DFT results

crystal, space group, case, theory, remark, result, measured
Rb (rubidium), "Im-3m, No. 229", -, BLYP, -, a-axis lattice constant 5.750 Å, "a = 5.66 Å (bcc, 263 K)"
L21 Ru₂TiGe, -, -, MS2, -, a-axis lattice constant 6.023 Å, "a = 6.034 Å (polycrystal, 300 K, powder X-ray diffraction)"
rock-salt uranium monoxide, -, -, B3LYP, -, U spin magnetic moment ms 2.24 Bohr magnetons, -
ZrGeO4, I41/a, -, SCAN, -, C33 324 GPa; C44 79.8 GPa; C66 106 GPa, -
Rb₄Ge(P₂S₆)₂, "C2/c, No. 15", -, r2SCAN meta-GGA, -, calculated min. direct gap 2.54 eV, -
cubic Hf3N4, I-43d, -, r2SCAN meta-GGA, -, bulk modulus 229 GPa, "bulk modulus = 227 GPa (powder, compression measurements)"
Na₂SO₃ (sodium sulfite), "P-3, No. 147", -, BEEF-vdW, -, volume per atom 13.8 Å3/atom, volume = 13.10 Å³/atom (diffraction)
TiOBr (titanium oxybromide), "Pmmn, No. 59", -, revTPSS, it relaxed far from the starting structure, volume per atom 22.4 Å3/atom, volume = 18.77 Å³/atom (diffraction)
WOCl₄ (tungsten oxytetrachloride), "I4, No. 79", -, HSE06 hybrid DFT, the highest of several in any direction, ωLO(Γ) 966 cm⁻¹, -
Fe₂(SeO₃)₃ (ferric selenite), "P6₃/m, No. 176", -, revTPSS, -, a-axis lattice constant 8.026 Å; cell length c 7.385 Å, "a = 7.872, c = 7.326 Å (single crystal, single-crystal X-ray diffraction)"
chalcanthite (CuSO₄·5H₂O), -, -, revPBE+D3, -, magnetization M 0.05 μB per atom, -
CuSiO₃·H₂O dioptase, -, -, r2SCAN0, -, Cu spin magnetic moment ms 0.81 Bohr magnetons, -
Li₂MoO₄ (lithium molybdate), "R-3, No. 148", -, r2SCAN+D4, -, longitudinal acoustic velocity (vL) 4.81 km s⁻¹; S-wave velocity VS 2.41 km s⁻¹; θD 336 K, -
Hg₇InS₆Cl₅, "P-1, No. 2", -, optB88-vdW, -, calculated min. direct gap 1.39 eV, -
Ga4SnS7, Pc, -, DFT (PBE), -, volume per atom 24.4 Å3/atom, "volume = 22.91 Å³/atom (293 K, diffraction)"
DyAs, Fm-3m, -, revPBE+D3, -, formation energy from the elements -1.59 eV/atom, "formation enthalpy = -78.1 kcal/mol, or -1.69 eV/atom (NaCl structure)"
Li₂In₂GeSe₆, "Cc, No. 9", -, MS2, -, a-axis lattice constant 12.793 Å; b-axis lattice constant 7.495 Å; cell length c 12.712 Å; angle β between lattice vectors a and c 109.73 °, "a = 12.723, b = 7.453, c = 12.67 Å (single crystal, 296 K, single-crystal diffraction, on the paper's own axes)"
δ-yttrium sulfide, -, -, r2SCANh, -, volume per atom 23.9 Å3/atom, "volume = 23.57 Å³/atom (293 K, diffraction)"
hcp Zn, P63/mmc, -, DFT (PBE), -, a-axis lattice constant 2.650 Å; cell length c 5.005 Å, "a = 2.665, c = 4.947 Å (hcp, 298 K)"
Ba₂BiInS₅, "Cmc2₁, No. 36", geometry optimized at the r²SCAN+rVV10 level, B3LYP, -, calculated band-gap energy 2.60 eV, band gap = 1.55 eV (UV-vis-NIR optical absorption)
Ba₂V₂Te₂O₁₁, "P2₁/m, No. 11", -, RPBE, -, formation energy from the elements -2.06 eV/atom, -
K3Cr2P3S12, P21/c, -, vdW-DF2, -, calculated min. direct gap 1.64 eV, -
full-Heusler Ru₂VSi, -, -, AM05, -, volume per atom 12.6 Å3/atom, -
Cs₂SO₄ (cesium sulfate), "Pnma, No. 62", -, B3LYP, the highest of several in any direction, ωLO(Γ) 1143 cm⁻¹, -
LaRu4P12, Im-3, -, optB86b-vdW, -, a-axis lattice constant 8.090 Å, a = 8.056 Å (filled skutterudite)
CePO₄ (cerium phosphate), "P2₁/c, No. 14", -, PBE+D3, -, a-axis lattice constant 6.475 Å; b-axis lattice constant 7.043 Å; cell length c 8.219 Å; angle β between lattice vectors a and c 126.21 °, "b = 7.025 Å (powder X-ray diffraction, on the paper's own axes)"
CrBr3, R-3, -, r2SCAN+D4, -, volume per atom 26.9 Å3/atom, volume = 25.74 Å³/atom (diffraction)
willemite (zinc silicate), -, -, r2SCAN meta-GGA, -, calculated band-gap energy 3.47 eV, band gap = 5.4 eV (willemite)
rock-salt EuTe, Fm-3m, -, BEEF-vdW, "the same as without the splitting, since it is a metal in BEEF-vdW", highest vibrational frequency at Γ including longitudinal-transverse optical splitting 97.9 cm⁻¹, "EuTe (phase not stated): zone-centre LO phonon = 145 cm⁻¹ (1.8 K, resonant Raman scattering)"
A15 V₃Sn, "Pm-3n, No. 223", -, r2SCAN meta-GGA, -, V spin magnetic moment ms 1.51 Bohr magnetons, -
CsCl-type cesium bromide, -, -, revTPSS, -, zone-center TO phonon frequency 64.3 cm⁻¹, zone-centre TO phonon = 9.2 meV
Zn₂GeO₄ (zinc germanate), "R-3, No. 148", at the r2SCAN geometry, CAM-B3LYP, -, calculated band-gap energy 7.19 eV, band gap = 4.68 eV